First-principles data

WC run on Si8 Ta3 Ti1 [C222] finished: mean density of states in a window of roughly ±0.4 eV centred on EF = 0.314 states/eV per atom
DFT-PBE run on SnC3 [P-4m2] finished: mean atomic volume = 10 Å³ per atom
DFT-HSE06 run on Al4 As2 P1 Sb1 [P3m1] finished: theoretical Eg = 1.1 eV
DFT (LDA) run on Ti2NbVSi4 [Pmmm] finished: mean density of states in a window of roughly ±0.2 eV centred on EF = 0.601 states/eV per atom
DFT (LDA) run on ordered Sc0.5In0.5N [R-3m] finished: directional harmonic mean hole mass ⟨1/mh*⟩⁻¹ = 0.395 m_0
rigid-ion Morse (force field) run on BaTiSi3O9 [P-6c2] finished: mean atomic volume = 14 Å³ per atom [expt.: volume = 13.31 Å³/atom (diffraction)]
DFT-r2SCAN run on YAl2Si2 [P-3m1] finished: softest optical mode frequency at q = 0 (negative if unstable) = 153.8 cm^-1
SevenNet-l3i5 (machine-learned potential) run on Ag1 Au6 In2 Pd1 [P3m1], 4 GPa finished: mean atomic volume = 20 Å³ per atom
DFT-PBE run on Hf2 O8 Si1 Zr1 [P-4m2], at the lattice parameters of Hf2ZrTiO8 finished: CBM effective mass = 0.37 m_0
LAK run on TaNbN2 [P-6] (remark: doubtful: it includes the strain energy of another functional's geometry) finished: ΔEf = -1.3 eV atom⁻¹
GW (G0W0@LDA) run on Mo2SSe3 [P3m1] (remark: doubtful) finished: theoretical Eg = 1.0 eV
DFT-PBE run on ordered Hg0.5Zn0.5Te [P-4m2] finished: second-order elastic constant C33 = 53.77 GPa, second-order elastic constant C44 = 23.16 GPa, isotropic Poisson ratio (VRH) = 0.314, vL (polycrystal) = 3.082 km s⁻¹, vt (polycrystal) = 1.606 km s⁻¹, Debye temperature from elastic constants = 166.2 K
r2SCAN+rVV10 run on CrN [I4/mmm] finished: mean atomic volume = 9 Å³ per atom [expt.: CrN (Fm-3m): volume = 8.92 Å³/atom (diffraction)]
DFT-PBEsol run on pyrochlore Lu2Mn2O7 finished: bulk modulus = 218 GPa
DFT (LDA) run on ordered Sn0.625Ge0.375O [Cm] finished: directional harmonic mean hole mass ⟨1/mh*⟩⁻¹ = 1.592 m_0
DFT-PBEsol run on As4 Ca2 Ge1 Ti1 [I-4] finished: mean atomic volume = 24 Å³ per atom
DFT-PBE run on N2 O1 Si2 [Cmc2_1], shear strain of +4.5% between the [001] and [100] directions finished: theoretical Eg = 4.9 eV
DFT-PBE run on Al1 Ga2 N4 Y1 [Pm] finished: CBM effective mass = 0.22 m_0
mBJ run on Al3 Lu1 O6 [R3] finished: CBM effective mass = 0.44 m_0
PET-MAD-S 1.6 (machine-learned potential) run on ordered Sn0.5Ge0.25Si0.25 [Pmm2] finished: softest optical mode frequency at q = 0 (negative if unstable) = 65.83 cm^-1
DFT-PBE run on As1 Ga1 In1 N1 [P3m1] finished: mean density of states in a window of roughly ±0.2 eV centred on EF = 0.309 states/eV per atom
DFT-PBEsol run on Ge1 Mo1 Si1 [I4mm], biaxially strained by +1.5% in the (001) plane, cell otherwise fixed finished: elastic strain energy = 9.037 meV/atom, avg. in-plane stress (+ = tension) = 6.769 GPa
DFT-r2SCAN run on Mo1 S2 Se2 W1 [Pm], (001) biaxial strain, ε = -0.5% (remark: doubtful) finished: CBM effective mass = 0.55 m_0
DFT-r2SCAN run on Nb2AsP [Pc], -1.5% uniaxial strain along [100] finished: maximum first-shell As–neighbour separation r_max = 2.610 Å, average strain perpendicular to the loading direction = 0.339 %